{"compound": "zinc-blende AlAs", "space_group": "F-43m", "system": "-1% biaxial strain in the (111) plane", "method": "DFT (r2SCAN)", "remark": "without LO-TO splitting", "top zone-centre optical mode [cm⁻¹]": 365, "measured": "unstrained AlAs (zinc blende, F-43m): highest zone-centre phonon 363 cm⁻¹ (Raman)"}
{"compound": "trigonal CdHg2Zn3S6", "space_group": "P3m1", "method": "PET-MAD-S 1.6+D3(BJ) (machine-learned potential)", "softest optical mode frequency at q = 0 (negative if unstable) [cm⁻¹]": 16.76, "average κ_L at room temperature [W m⁻¹ K⁻¹]": 1.166, "phonon thermal conductivity perpendicular to the c-axis at room temperature [W m⁻¹ K⁻¹]": 1.572, "c-axis κ_lat at room temperature [W m⁻¹ K⁻¹]": 0.354, "isotopically pure lattice thermal conductivity κ_pure at room temperature, averaged over x, y and z [W m⁻¹ K⁻¹]": 1.186}
{"compound": "monoclinic Zr4AuIn", "space_group": "P2/m", "method": "DFT (PBEsol)", "V/N [Å3/atom]": 21}
{"compound": "orthorhombic dicobalt nitride", "space_group": "Pnnm", "system": "+1.8% shear, axes [010] and [100]", "method": "DFT (r2SCAN)", "DOS near E_F (about ±0.2 eV) [states/eV per atom]": 0.792, "strain energy per atom [meV atom⁻¹]": 1.362, "stress in shear [GPa]": 2.728}
{"compound": "monoclinic magnesium metavanadate", "space_group": "C2/m", "system": "ε_biax = -1.6% in the (001) plane", "method": "DFT (r2SCAN)", "remark": "doubtful: this method may have relaxed the cell to another structure than the given one", "lattice parameter a [Å]": 9.599, "b-axis length [Å]": 3.389, "cell parameter along the c axis [Å]": 7.112, "density [g/cm3]": 3.212, "mean nearest-neighbor separation [Å]": 1.730, "shortest O–X distance (X in the first shell) [Å]": 1.623, "measured": "MgV2O6 (monoclinic brannerite-type, C2/m): a = 9.296, b = 3.5, c = 6.741 Å (powder XRD, on the paper's own axes)"}
{"compound": "monoclinic Ca4Zn2SbAsBi2", "space_group": "Cm", "method": "optB88-vdW", "remark": "doubtful: the gap is so narrow that the bands may be inverted", "m_e* [m₀]": 0.32}
{"compound": "tetragonal Zr3HfCN3", "space_group": "I4mm", "method": "DFT (r2SCAN)", "V/N [Å3/atom]": 12}
{"compound": "In4PAs3", "space_group": "Pmm2", "method": "r2SCAN+D3(BJ)", "formation energy from the elements [eV atom⁻¹]": -0.4}
{"compound": "hexagonal elemental nitrogen", "space_group": "P6_3/mmc", "system": "+4.5% uniaxial deformation along [11-20], cell otherwise fixed", "method": "BEEF-vdW", "remark": "without LO-TO splitting", "top zone-centre optical mode [cm⁻¹]": 2428, "measured": "unstrained N2 (Pa-3): highest zone-centre phonon 2328 cm⁻¹ (Raman)"}
{"compound": "monoclinic LaYTa2O8", "space_group": "P2", "system": "ε_biax = -2.4% in the (001) plane", "method": "DFT (PBEsol)", "static dielectric constant κ": 16}
{"compound": "tetragonal MgCd2HgTe4", "space_group": "P-42m", "system": "2 GPa", "method": "hybrid DFT (HSE06)", "calculated minimum direct band gap [eV]": 1.573}
{"compound": "tetragonal VTiCN", "space_group": "P4/nmm", "method": "DFT (PBEsol)", "lattice parameter a [Å]": 2.939, "cell parameter along the c axis [Å]": 8.379, "density [g/cm3]": 5.730, "mean nearest-neighbor separation [Å]": 2.046}